Simulation summary

As measured, Co4Ta2O9 (P-3c1) has a bulk modulus of 170.6 GPa (equation-of-state fit to high-pressure cell volumes). r²SCAN+U predicts that Co4Ta2O9 (P-3c1) has a shear modulus of 60.0 GPa, an elastic modulus of 162 GPa, a ν of 0.35, a mass density of 7.50 g cm⁻³, an incompressibility K of 179 GPa and a universal elastic anisotropy (A_U) of 0.42.
r2SCAN gives BaGaIrO6 (P312, trigonal) a shear modulus of 30.6 GPa, an elastic modulus of 81.9 GPa, a ν of 0.34, a mass density of 6.17 g cm⁻³, an incompressibility K of 77.3 GPa and a universal elastic anisotropy (A_U) of 2.3.
r2SCAN gives Ba5Ga5Sb (P-6m2) a shear modulus of 22.2 GPa, an elastic modulus of 54.6 GPa, a ν of 0.23, a mass density of 5.65 g cm⁻³, an incompressibility K of 33.4 GPa and a universal elastic anisotropy (A_U) of 0.10.
r²SCAN+U predicts that LiMnO(PO4) (P-1, triclinic) has a shear modulus of 62.1 GPa, an elastic modulus of 159 GPa, a ν of 0.28, a mass density of 3.61 g cm⁻³, an incompressibility K of 115 GPa and a universal elastic anisotropy (A_U) of 2.6.
r2SCAN predicts that ScMg2Al (Pmmm, orthorhombic) has a shear modulus of 33.9 GPa, an elastic modulus of 85.4 GPa, a ν of 0.26, a mass density of 2.44 g cm⁻³, an incompressibility K of 58.9 GPa and a universal elastic anisotropy (A_U) of 6.8.
r2SCAN gives HfTi2SnC (P4/mmm, tetragonal) a shear modulus of 71.3 GPa, an elastic modulus of 185 GPa, a ν of 0.30, a mass density of 8.27 g cm⁻³, an incompressibility K of 151 GPa and a universal elastic anisotropy (A_U) of 0.80.
r2SCAN predicts that Y5Co2Rh (I4/mcm) has a shear modulus of 13.0 GPa, an elastic modulus of 36.6 GPa, a ν of 0.41, a mass density of 6.00 g cm⁻³, an incompressibility K of 69.6 GPa and a universal elastic anisotropy (A_U) of 1.0.
When Ba3NiSb2O9 (hexagonal elpasolite, P63mc) is measured, the density is 6.64 g/cm³. r²SCAN+U predicts that Ba3NiSb2O9 (P-3m1, trigonal) has a shear modulus of 87.8 GPa, an elastic modulus of 218 GPa, a ν of 0.24, a mass density of 6.99 g cm⁻³, an incompressibility K of 141 GPa and a universal elastic anisotropy (A_U) of 0.15.
r2SCAN predicts that Ca4Ta6O19 (I23, cubic) has a shear modulus of 33.1 GPa, an elastic modulus of 89.7 GPa, a ν of 0.35, a mass density of 6.49 g cm⁻³, an incompressibility K of 103 GPa and a universal elastic anisotropy (A_U) of 3.4.
r2SCAN gives Ta6VFe (I4/mmm, tetragonal) a shear modulus of 65.8 GPa, an elastic modulus of 177 GPa, a ν of 0.34, a mass density of 14.9 g cm⁻³, an incompressibility K of 186 GPa and a universal elastic anisotropy (A_U) of 0.05.
r2SCAN gives Ca2Hf3S8 (C2/m, monoclinic) a shear modulus of 24.4 GPa, an elastic modulus of 64.5 GPa, a ν of 0.32, a mass density of 4.63 g cm⁻³, an incompressibility K of 59.6 GPa and a universal elastic anisotropy (A_U) of 1.0.
r2SCAN predicts that Mg7Pd2Ga2 (C2/m, monoclinic) has a shear modulus of 37.1 GPa, an elastic modulus of 93.7 GPa, a ν of 0.26, a mass density of 4.29 g cm⁻³, an incompressibility K of 66.2 GPa and a universal elastic anisotropy (A_U) of 0.47.
r2SCAN predicts that Zr2Pd3 (I4/mmm) has a shear modulus of 47.5 GPa, an elastic modulus of 130 GPa, a ν of 0.36, a mass density of 9.36 g cm⁻³, an incompressibility K of 157 GPa and a universal elastic anisotropy (A_U) of 0.84.
r2SCAN predicts that Nb12InSb3 (Pmmm, orthorhombic) has a shear modulus of 63.5 GPa, an elastic modulus of 170 GPa, a ν of 0.34, a mass density of 8.95 g cm⁻³, an incompressibility K of 175 GPa and a universal elastic anisotropy (A_U) of 0.35.
r2SCAN gives UTeO6 (P2_1/c, monoclinic) a shear modulus of 59.6 GPa, an elastic modulus of 123 GPa, a ν of 0.04, a mass density of 6.52 g cm⁻³, an incompressibility K of 42.3 GPa and a universal elastic anisotropy (A_U) of 2.4.
r2SCAN predicts that Ba3SrCa2 (P4/mmm, tetragonal) has a shear modulus of 4.0 GPa, an elastic modulus of 10.7 GPa, a ν of 0.33, a mass density of 2.83 g cm⁻³, an incompressibility K of 10.4 GPa and a universal elastic anisotropy (A_U) of 9.7.
r²SCAN+rVV10 gives Y6GaTe3S2 (C2/m, monoclinic) a shear modulus of 45.3 GPa, an elastic modulus of 113 GPa, a ν of 0.24, a mass density of 5.65 g cm⁻³, an incompressibility K of 73.1 GPa and a universal elastic anisotropy (A_U) of 1.1.
r2SCAN gives TiTaWRh (P4mm) a shear modulus of 67.1 GPa, an elastic modulus of 183 GPa, a ν of 0.37, a mass density of 13.5 g cm⁻³, an incompressibility K of 227 GPa and a universal elastic anisotropy (A_U) of 0.42.
r2SCAN gives CaNi4Ge (Cmmm) a shear modulus of 66.6 GPa, an elastic modulus of 173 GPa, a ν of 0.29, a mass density of 6.97 g cm⁻³, an incompressibility K of 138 GPa and a universal elastic anisotropy (A_U) of 0.18.
r2SCAN gives ZrReSi (P-62m, hexagonal) a shear modulus of 139 GPa, an elastic modulus of 345 GPa, a ν of 0.24, a mass density of 10.6 g cm⁻³, an incompressibility K of 220 GPa and a universal elastic anisotropy (A_U) of 0.15.
r2SCAN predicts that Sr6PtCu (P-31c, trigonal) has a shear modulus of 9.9 GPa, an elastic modulus of 25.0 GPa, a ν of 0.27, a mass density of 3.73 g cm⁻³, an incompressibility K of 18.0 GPa and a universal elastic anisotropy (A_U) of 0.05.
r²SCAN+rVV10 gives Ta2PdSe4S2 (C2/m, monoclinic) a shear modulus of 23.2 GPa, an elastic modulus of 59.2 GPa, a ν of 0.28, a mass density of 7.37 g cm⁻³, an incompressibility K of 34.4 GPa and a universal elastic anisotropy (A_U) of 4.3.
r2SCAN predicts that YNb2Fe9 (R-3m) has a shear modulus of 87.9 GPa, an elastic modulus of 221 GPa, a ν of 0.26, a mass density of 7.68 g cm⁻³, an incompressibility K of 150 GPa and a universal elastic anisotropy (A_U) of 0.11.
In the lab, Ag (Fm-3m) shows a shear modulus of 30.3 GPa (293 K, isotropic aggregate), a Young's modulus of 82.7 GPa (fcc), a Poisson's ratio of 0.37 (fcc, 298 K), a density of 10.5 g/cm³ (cubic close-packed) and a bulk modulus of 104 GPa (300 K). r2SCAN gives fcc metallic silver a shear modulus of 29.6 GPa, an elastic modulus of 81.2 GPa, a ν of 0.37, a mass density of 10.4 g cm⁻³, an incompressibility K of 104 GPa and a universal elastic anisotropy (A_U) of 1.4.